Simulation summary

monoclinic Ge3Si3N8 in Pm, ε = +1% along [001], all other strain components zero by rev-vdW-DF2 -> mean electron mass 0.37 m_e
chalcopyrite MgSnAs2 by PW91 -> mean electron mass 0.04 m_e
quartz (SiO2) in P3121 by DFT-r2SCAN -> mean electron mass 0.50 m_e; vs measured: SiO2 (amorphous): electron mass = 0.5 m_e (film, tunnelling effective mass, thermally grown thin oxide, Fowler-Nordheim tunnelling)
cubic perovskite PbHfO3 by PW91 -> mean electron mass 0.27 m_e
rhombohedral CdSnO3 in R32 by DFT-PBE -> mean electron mass 0.13 m_e
trigonal Zn4S3Se in P3m1, ε = +2% along [0001], all other strain components zero by DFT (LDA) -> mean electron mass 0.14 m_e
orthorhombic NaLiTa2O6 in Cmmm by DFT-PBE -> mean electron mass 0.44 m_e
K2AgBi in Cmcm, +0.75% uniaxial strain along [100] by GLLB-SC -> mean electron mass 0.21 m_e
monoclinic Ga6Al2NP7 in Pm by PBE+D3(BJ) -> mean electron mass 0.15 m_e
CaLa2S4 in I-42d, +1% biaxial strain in the (001) plane by DFT-PBEsol -> mean electron mass 0.56 m_e
tetragonal TlInI2 in P4/mmm by WC -> mean electron mass 0.27 m_e
trigonal InGaAlP3 in P3m1 by WC -> mean electron mass 0.12 m_e
cubic BaSrHfTiO6 in F-43m by DFT-PBE -> mean electron mass 0.63 m_e
Sn2GeSe6, two-dimensional crystal by DFT (LDA) -> mean electron mass 0.29 m_e
tetragonal Cu2ZnHfSe4 in I-4, ε = +2% along [001], all other strain components zero by DFT-PBEsol -> mean electron mass 0.51 m_e
orthorhombic CdInGaS4 in P222 by DFT-PBEsol -> mean electron mass 0.19 m_e
tetragonal GeSi4C5 in I-4m2 by vdW-DF-C09 (remark: doubtful) -> mean electron mass 0.30 m_e
wurtzite ZnSe in P63mc, -0.75% isotropic strain within the (0001) plane by MS2 -> mean electron mass 0.12 m_e; vs measured: unstrained ZnSe (F-43m): electron mass = 0.13 m_e
rhombohedral AsIn3O6 in R3 by DFT-PBEsol -> mean electron mass 2.92 m_e
cubic MgIn2S4 in Fd-3m by DFT-PBE -> mean electron mass 0.37 m_e
rhombohedral Zn7S4Se3 in R3m, +1.6% isotropic strain within the (0001) plane by DFT-PBEsol -> mean electron mass 0.13 m_e
Ge2SiN4 in Pm by DFT-PBE -> mean electron mass 0.35 m_e
In4Se3S in P3m1 by r²SCAN+D4 -> mean electron mass 0.12 m_e
tetragonal Sr2TiSnO6 in P4/mmm, at a pressure of 7.5 GPa by DFT-PBEsol (remark: doubtful) -> mean electron mass 1.69 m_e
defect chalcopyrite CdGa2Te4 by DFT (LDA) -> mean electron mass 0.29 m_e
BN in P-6m2, +3% biaxial strain in the (0001) plane, other dimensions held by rev-vdW-DF2 (remark: doubtful: the k-points may have missed a band edge, or a crossing of bands) -> mean electron mass 0.83 m_e
monoclinic GeSiO4 in P21, +1.5% axial strain in the [100] direction by DFT-PBEsol -> mean electron mass 0.57 m_e
2H-WSSe in P63mc, +2% isotropic strain within the (0001) plane by DFT (LDA) -> mean electron mass 0.53 m_e
orthorhombic HfTiO4 in Pmc21 by AM05 -> mean electron mass 1.41 m_e
trigonal ScGaAl2N4 in P3m1 by DFT-PBEsol -> mean electron mass 0.94 m_e
LiYTe2 in R3m by DFT-r2SCAN -> mean electron mass 2.18 m_e
tetragonal MgHgS2 in P-4m2 by PBEsol+D3(BJ) -> mean electron mass 0.15 m_e